DFT results

| Compound | Space group | System | Method | Remark | Volume [Å³ per atom] | experiment |
|---|---|---|---|---|---|---|
| Ti2MnIr2PdAl2 | P-4m2, tetragonal | - | r2SCAN meta-GGA | - | 13.9 | - |
| Mn2Co21B6 | Fm-3m | at 1.5 GPa | r2SCAN meta-GGA | - | 9.7 | - |
| stannite Cu2HgGeS4 | I-42m, tetragonal | (100) biaxial strain, ε = -2% | DFT (PBEsol) | - | 19.4 | unstrained Cu2HgGeS4 (I-42m): volume 19.84 Å³/atom (diffraction) |
| hafnium titanium chromium nitride (HfTi2Cr2N5) | R3m, rhombohedral | (0001) biaxial strain, ε = +1.6% | PET-OMat-S (machine-learned potential) | - | 9.9 | - |
| Al-Y-Cu compound AlYCu2 | Fm-3m, cubic | - | DFT (PBEsol) | - | 16.2 | - |
| Nb2TiSiC4 | P3m1, trigonal | - | r2SCAN+SOC | - | 12.9 | - |
| Al2B3N3P2 | R3m, rhombohedral | - | r2SCAN+rVV10 | - | 10.2 | - |
| α-N | Pa-3, cubic | - | vdW-DF | - | 20.4 | - |
| Ba2SbTaO6 | R-3, rhombohedral | at 6 gigapascals | r2SCAN meta-GGA | - | 14.7 | - |
| MgSc2Rh | P4/mmm | - | DFT-LDA | - | 18.9 | - |
| barium manganese copper silicide (Ba4MnCuSi6) | Fmm2, orthorhombic | - | HSE06 hybrid DFT | not the ground state | 26.1 | - |
| full-Heusler ZrCo2Ga | - | (001) biaxial strain, ε = -2% | PET-OMat-S (machine-learned potential) | - | 13.7 | - |